DFT results

r²SCAN gives KTaB2O6 (Pmn21) a ΔE$_{f}$ of -2.77 eV/atom. HSE06 predicts that AgB$_{3}$O$_{5}$ (No. 33) has a ΔE$_{f}$ of -2.13 eV/atom. r²SCAN predicts that ZrMoC$_{2}$ (No. 166) has a ΔE$_{f}$ of -0.49 eV/atom. r²SCAN gives BeGaBr$_{3}$ (No. 14) a ΔE$_{f}$ of -0.90 eV/atom. r2SCANh predicts that YAl$_{3}$S$_{6}$ (No. 146) has a ΔE$_{f}$ of -1.46 eV/atom. r²SCAN gives AcRh$_{2}$Ge$_{2}$ (No. 129) a ΔE$_{f}$ of -0.89 eV/atom. r²SCAN gives CuAu$_{2}$Zn (No. 225) a ΔE$_{f}$ of -0.15 eV/atom. r²SCAN gives Y$_{5}$Hf$_{3}$N$_{8}$ (No. 123) a ΔE$_{f}$ of -1.91 eV/atom. r²SCAN predicts that CsRe$_{12}$Si$_{10}$Sb$_{2}$ (No. 123) has a ΔE$_{f}$ of -0.08 eV/atom. r2SCAN+rVV10 gives Cs2SnSe3 (C2/m) a ΔE$_{f}$ of -1.11 eV/atom. Measurements on MgTiO3 (R-3) find a formation enthalpy of -1570 kJ/mol (298 K, Kubaschewski's thermochemical tables). GGA-PBEsol predicts that lithium niobate-type magnesium titanate has a ΔE$_{f}$ of -3.01 eV/atom. r²SCAN gives CuInPb$_{2}$ (No. 129) a ΔE$_{f}$ of 0.06 eV/atom. r²SCAN predicts that NiIrSi$_{4}$ (No. 123) has a ΔE$_{f}$ of -0.17 eV/atom. r²SCAN gives BaPdS (No. 139) a ΔE$_{f}$ of -1.34 eV/atom. r2SCAN+rVV10 gives Cs2SrF4 (Pbam) a ΔE$_{f}$ of -3.46 eV/atom. r2SCAN+rVV10 gives Ac$_{4}$PoTe$_{5}$ (No. 14) a ΔE$_{f}$ of -1.86 eV/atom. r²SCAN gives LiBa$_{3}$LaSi$_{2}$N$_{6}$ (No. 9) a ΔE$_{f}$ of -1.18 eV/atom. GGA-PBEsol predicts that hafnium(IV) nitride (No. 62) has a ΔE$_{f}$ of -1.72 eV/atom. r2SCAN+rVV10 predicts that Sr$_{4}$Th$_{8}$Sn$_{3}$Bi$_{4}$Sb$_{5}$ (No. 156) has a ΔE$_{f}$ of -1.00 eV/atom. r2SCAN+rVV10 predicts that Rb4KAu2Br3 (P4/mmm) has a ΔE$_{f}$ of -1.28 eV/atom. r2SCAN+rVV10 predicts that AgAu$_{2}$NbTe$_{4}$ (No. 111) has a ΔE$_{f}$ of -0.25 eV/atom. r²SCAN predicts that PbBe$_{3}$ScAlO$_{7}$ (No. 36) has a ΔE$_{f}$ of -2.91 eV/atom. r²SCAN gives ZnGa$_{2}$SiAs$_{4}$ (No. 121) a ΔE$_{f}$ of -0.37 eV/atom. r2SCAN+U+rVV10 predicts that Cu$_{13}$O$_{7}$ (No. 13) has a ΔE$_{f}$ of -0.57 eV/atom.